Simulation summary

mullite-type Bi2Al4O9; DFT (r2SCAN); density-of-states mass of the electrons 0.64 mₑ; electron mass in the lightest direction 0.46 mₑ; electron mass in the heaviest direction 1.19 mₑ; electrons' distance to the next band at their edge 1.13 eV; density-of-states mass of the holes 2.86 mₑ; hole mass in the lightest direction 0.93 mₑ
YAlSi3 (space group No. 74); DFT-PBEsol; density 3.92 g/cm³; states at Fermi level 0.41 per eV per atom
K2InBrCl2 (space group No. 71); optB86b-vdW; net magnetic moment 0.00 μB/atom
Th2SbTe (space group No. 225); DFT (r2SCAN); resistivity at 300 K of a square wire 8 nm wide in r2SCAN 37.3 μΩ cm
Tb4CdO4Cl6 (space group P-3m1); vdW-DF-cx (remark: 4f moments left out); net magnetic moment 0.00 μB/atom
ordered GeTe0.5Se0.5 (space group No. 160); r²SCAN+rVV10; density 5.81 g/cm³; energy above competing phases 57 meV/atom; cohesive energy 3.42 eV/atom
LaPd2Si2 (space group No. 139); r²SCAN+rVV10; volume 18.1 Å³/atom
Li4PdPt3 (space group No. 187); DFT (r2SCAN); share of sunlight that a flat surface absorbs 37 %; plasmonic quality −ε1/ε2 at 633 nm 0.96; reflectance at 633 nm 59 %; transmittance of daylight through a film 10 nm thick 52 %
ZrP2O6 (space group No. 148); DFT (r2SCAN); volume 15.3 Å³/atom
TlPbTe2F2 (space group Pmma); a learned potential, on a structure that the potential relaxed and DFT didn't; volume by a learned potential, on a structure that it relaxed and DFT didn't 27.02 Å³ per atom; formation energy by a learned potential, on a structure that it relaxed and DFT didn't -1.075 eV per atom; energy above rivals by a learned potential, on a structure that it relaxed and DFT didn't 167 meV per atom
SrPtZn (space group Pnma); r²SCAN+rVV10; formation energy -0.75 eV/atom
Bi2AuGeSe5 (space group No. 10); r²SCAN+rVV10; calculated band gap 0.52 eV
RbAg3SeBr2 (space group No. 67); DFT (r2SCAN); density 5.30 g/cm³; energy above competing phases 91 meV/atom; cohesive energy 2.75 eV/atom
full-Heusler LuPd2Sn; DFT (r2SCAN); mean absorption of a small sphere in water from 700 to 1350 nm 6.2 μm² per μm³; mean absorption of a small sphere in water from 400 to 700 nm 24.8 μm² per μm³
cesium lithium molybdate (space group No. 82); r²SCAN+rVV10; highest vibration at Γ, without the longitudinal shift 945 cm⁻¹; strongest Raman line between 120 and 400 cm⁻¹ 310 cm⁻¹; scattering efficiency of the strongest Raman line between 120 and 400 cm⁻¹ 75.6 10⁻⁹ per cm and steradian; scattering efficiency of all the Raman lines between 120 and 400 cm⁻¹, longitudinal ones aside 155.2 10⁻⁹ per cm and steradian; share of the strongest Raman line between 120 and 400 cm⁻¹ in the spectrum's area 26 %; vs observed: CsLiMoO4 (F-43m): highest zone-centre phonon = 925 cm⁻¹ (single crystal, stimulated Raman scattering)
HfGe (space group No. 63); DFT (r2SCAN); phonon-limited resistivity at 300 K 26.3 μΩ cm; vs observed: HfGe (Pnma): resistivity = 160 μΩ cm (polycrystal, 293 K, four-probe)